According to r2SCAN, wilkmanite (Ni3Se4) (C2/m) has a D(E) averaged from about 0.2 eV below to about 0.2 eV above EF of 0.521 states/eV per atom.

At the LDA level, Sc2YN3 (P-3m1, no. 164) shows a D(E) averaged from about 0.2 eV below to about 0.2 eV above EF of 0.031 states/eV per atom.

According to LAK, EuSnN2 (P3m1, no. 156) has a D(E) averaged from about 0.2 eV below to about 0.2 eV above EF of 0.598 states/eV per atom, an average Fermi velocity of 1.531 10⁵ m/s, a DOS spin polarization near EF of 84.67 % and a maximum local spin moment of 6.213 μB.

At the PBE level, Mn5Co4Ni (P4/mmm, no. 123) shows a D(E) averaged from about 0.2 eV below to about 0.2 eV above EF of 0.835 states/eV per atom, a DOS spin polarization near EF of 62.46 % and a maximum local spin moment of 3.056 μB.

According to PBEsol, GST124 (R-3m, no. 166) (-0.75% uniaxial strain parallel to [1-100]) has a D(E) averaged from about 0.2 eV below to about 0.2 eV above EF of 0.327 states/eV per atom, a strain-induced change in total energy of 0.202 meV atom⁻¹ and a longitudinal stress in uniaxial tension (+) or compression (−) of -0.291 GPa.

According to r2SCAN, iron(II) sulfide (F-43m, no. 216) has a D(E) averaged from about 0.2 eV below to about 0.2 eV above EF of 0.730 states/eV per atom, an average Fermi velocity of 4.665 10⁵ m/s, a DOS spin polarization near EF of 24.25 % and a maximum local spin moment of 1.002 μB. In experiments on FeS (P-62c), the ordered moment is 3.21 μB (for Fe).

According to LDA, GaVSe4 (Cmmm, no. 65) has a D(E) averaged from about 0.2 eV below to about 0.2 eV above EF of 0.573 states/eV per atom and a maximum local spin moment of 0.000 μB.

At the r2SCAN level, Ni2ZnC (Fm-3m) shows a D(E) averaged from about 0.2 eV below to about 0.2 eV above EF of 0.706 states/eV per atom and an average Fermi velocity of 3.349 10⁵ m/s.

According to PBE, WSiO4 (F-43m, no. 216) has a D(E) averaged from about 0.2 eV below to about 0.2 eV above EF of 0.874 states/eV per atom.

At the PBE level, In2NP (P4/mmm) shows a D(E) averaged from about 0.2 eV below to about 0.2 eV above EF of 0.395 states/eV per atom and an average Fermi velocity of 5.006 10⁵ m/s.

At the WC level, TaW4Nb3 (Cmmm) shows a D(E) averaged from about 0.2 eV below to about 0.2 eV above EF of 0.684 states/eV per atom.

According to PBE, rutile VO2 (P42/mnm) has a D(E) averaged from about 0.2 eV below to about 0.2 eV above EF of 0.514 states/eV per atom, a DOS spin polarization near EF of 96.52 % and a maximum local spin moment of 1.051 μB.

At the PBE+D3(BJ) level, Hf3S2Se3Te (P3m1, no. 156) (+2.4% (0001) biaxial strain, out-of-plane dimension fixed) shows a D(E) averaged from about 0.2 eV below to about 0.2 eV above EF of 0.131 states/eV per atom, a strain-induced change in total energy of 10.34 meV atom⁻¹ and an average in-plane stress (tensile positive) of 2.765 GPa.

At the PBEsol+SOC level, Hf2HF (P-4m2, no. 115) (6 GPa) shows a D(E) averaged from about 0.2 eV below to about 0.2 eV above EF of 0.485 states/eV per atom and an average Fermi velocity of 3.354 10⁵ m/s.

At the PBEsol level, ordered PdGe0.5Si0.5 (P4mm, no. 99) ([110]–[001] shear strain: +0.75%) shows a D(E) averaged from about 0.2 eV below to about 0.2 eV above EF of 0.243 states/eV per atom, an average Fermi velocity of 7.390 10⁵ m/s, a strain-induced change in total energy of 0.197 meV atom⁻¹ and a shear stress of 0.564 GPa.

At the r2SCAN+rVV10 level, In4C2Ge (R3m, no. 160) (2 GPa) shows a D(E) averaged from about 0.2 eV below to about 0.2 eV above EF of 0.263 states/eV per atom.